| Crystal | Space group | Case | Theory | Remark | Result | measured |
|---|---|---|---|---|---|---|
| gallium aluminum nitride (GaAl2N3) | Cm, monoclinic | ordered Cm structure with 39% unlike-atom pairs | PBEsol+D3 | - | theoretical lowest direct band-gap energy E_dir 3.331 eV | GaAl2N3 (alloy, P63mc): band gap 4.87 eV (film, optical transmittance and reflectance) |
| W | Im-3m, cubic | - | GGA-PBEsol | - | DOS(EF) 0.422 states/eV per atom; Fermi velocity averaged over the Fermi surface 8.292 10⁵ m/s; Hill shear modulus 158.3 GPa; VRH-averaged elastic modulus E 408.5 GPa; elastic constant C11 546.9 GPa; elastic constant C12 214.1 GPa | shear modulus 150 GPa (soft), Young's modulus 410 GPa (wire), C11 500 GPa (single crystal, 298 K), C12 204.5 GPa (single crystal, 300 K, adiabatic) |
| NiAs2O4 | P42/mbc | - | DFT-LDA | - | magnetic moment 0.29 μ_B/atom | - |
| Cu3NbSe2S2 | Cmm2, orthorhombic | -0.5% (001) biaxial strain | r2SCAN meta-GGA | - | cell volume per atom 21.5 A^3/atom | - |
| Ni4GeSi | Pmmn, orthorhombic | +0.8% strain applied along the [010] axis | MACE-MPA-0 (machine-learned potential) | - | strain-induced change in total energy 0.576 meV/atom; longitudinal stress in uniaxial tension (+) or compression (−) 2.003 GPa | - |
| zirconium hafnium silicide (ZrHfSi2) | Pmmn, orthorhombic | - | GGA-PBEsol | - | cell volume per atom 17.4 A^3/atom | - |
| copper aluminum gallium oxide (Cu2AlGaO4) | P-3m1, trigonal | -0.8% (10-10) biaxial strain | GGA-PBE | - | theoretical lowest direct band-gap energy E_dir 2.018 eV | - |
| Cd2SeTe | P-4m2, tetragonal | - | GGA-PBEsol | - | a 4.458 Å; c-axis length 6.268 Å; density ρ 5.750 g/cm3; mean distance to the closest neighbouring atom 2.695 Å | - |
| half-Heusler MnCoSb | F-43m, cubic | - | DFT-LDA | - | Fermi velocity averaged over the Fermi surface 1.631 10⁵ m/s; maximum spin magnetic moment on a single atom 2.802 μ_B | - |
| SnSiTe | P4/nmm, tetragonal | - | rVV10 | - | formation energy per atom 0.22 eV/atom | - |
| strontium titanium niobium oxide (Sr2TiNbO6) | I4/m, tetragonal | -1% strain applied along the [100] axis | GGA-PBEsol | - | cell volume per atom 12.3 A^3/atom | - |
| L12 Pt3Mn | Pm-3m | no spin | r2SCAN+rVV10 | - | theoretical band gap Eg 0.00 eV | - |
| GeSi7 | R3m, rhombohedral | - | GGA-PBEsol | - | a 3.863 Å; c-axis length 37.81 Å; density ρ 2.745 g/cm3; mean distance to the closest neighbouring atom 2.356 Å; minimum distance from Ge to its nearest neighbors 2.377 Å; largest Ge–ligand distance in the first coordination shell 2.399 Å | - |
| rubidium osmium selenide (RbOs2Se6) | Fd-3m, cubic | - | r2SCAN+rVV10 | - | density of states within about 0.4 eV of the Fermi energy 0.875 states/eV per atom | - |
| WMoSe2Te2 | P-6m2, hexagonal | +1.2% (0001) biaxial strain | rev-vdW-DF2 | - | minimum optical phonon frequency ω_min at the Γ point (imaginary modes negative) 24.72 cm^-1 | - |
| sodium tantalum nitride (NaTaN2) | R-3m, rhombohedral | - | GGA-PBEsol | doubtful: it includes the strain energy of another functional's geometry | formation energy per atom -0.96 eV/atom | - |
| SnZnO2 | P4mm | - | PBE+D3(BJ) | doubtful: the cell is unstable against strain in DFT | elastic constant C11 90.61 GPa; elastic constant C12 83.86 GPa; elastic constant C13 9.69 GPa; elastic constant C33 20.59 GPa; elastic constant C44 -5.17 GPa | - |
| Cu5In | P-6m2 | - | revPBE | - | density of states within about 0.2 eV of the Fermi energy 0.265 states/eV per atom | - |
| scandium indium nitride (ScInN2) | P4/mmm, tetragonal | - | RPBE | - | incompressibility 169 GPa | - |
| cubic SrTiO3 | Pm-3m | -3% biaxial strain in the (111) plane | r2SCAN meta-GGA | - | a 3.856 Å; density ρ 5.324 g/cm3; mean distance to the closest neighbouring atom 2.078 Å; minimum distance from Sr to its nearest neighbors 2.680 Å; largest Sr–ligand distance in the first coordination shell 2.772 Å; strain component in the direction normal to (111) 1.994 % | unstrained SrTiO3 (Pm-3m): density 5.122 g/cm³ (293 K); unstrained SrTiO3 (cubic perovskite, Pm-3m): a = 3.905 Å (bulk) |
| SnS | - | sheet, +3% biaxial strain in its plane | PET-OMat-S (machine-learned potential) | - | strain-induced change in total energy 9.805 meV/atom; average in-plane stress σ2D (+ tensile, − compressive) 1.088 N/m | - |
| Ti2S3Se | - | 2D slab, uniaxial strain of +1% parallel to the shortest primitive vector | revPBE | - | ionization potential 6.16 eV | - |
| calcium mercury iron oxide (CaHgFe4O8) | R3m, rhombohedral | - | GGA-PBE | - | cell volume per atom 12.0 A^3/atom | - |
| ZnAl4 | R-3m | - | PET-OMat-S (machine-learned potential) | - | incompressibility 74 GPa | - |
| H2HgSnO4 | Pmc2_1, orthorhombic | -1% (001) biaxial strain | r2SCAN meta-GGA | - | cell volume per atom 11.0 A^3/atom | - |
| BaSrZrSnO6 | P4_2/m, tetragonal | - | GGA-PBE | doubtful: it includes the strain energy of another functional's geometry | formation energy per atom -2.76 eV/atom | - |
| MgZn3O4 | Pmm2 | -0.8% uniaxial strain along [100] | r2SCAN meta-GGA | doubtful | directionally averaged hole effective mass (harmonic mean) 0.728 m0 | - |
| CrPdOSe | Pm, monoclinic | - | DFT-LDA | - | formation energy per atom -0.74 eV/atom | - |
| cadmium oxide (CdO) | Fm-3m, cubic | +1.6% strain applied along the [110] axis | GGA-PBEsol | - | cell volume per atom 13.2 A^3/atom | unstrained CdO (Fm-3m): volume 12.94 Å³/atom (diffraction) |
| scandium indium gallium nitride (Sc2InGaN4) | P2/m, monoclinic | - | DFT-LDA | - | cell volume per atom 10.9 A^3/atom | - |
| TiTaAl6 intermetallic | C2/m, monoclinic | - | GGA-PBEsol | - | cell volume per atom 15.6 A^3/atom | - |
| CdSnO3 | R32 | -1.6% biaxial strain in the (11-20) plane | GGA-PBE | - | effective mass of electrons 0.15 m0 | - |